Formula  Symmetry  experimental value  Functional  Static εr
CaGa2O4  Pna21  CaGa2O4 (phase not stated): static permittivity 10.6 (ceramic, at microwave frequency, sintered at 1275 C)  r²SCANh  11.2
rock-salt AgCl  -  static permittivity 12.3 (at 2 MHz)  r²SCAN0  10.8
α-KNO3  Pnma  static permittivity 4.37 (powder, 293 K, radio-frequency dielectric measurement)  HSE06  4.6
γ-CuBr  F-43m  static permittivity 8 (zincblende, 298 K)  r²SCAN0  6.0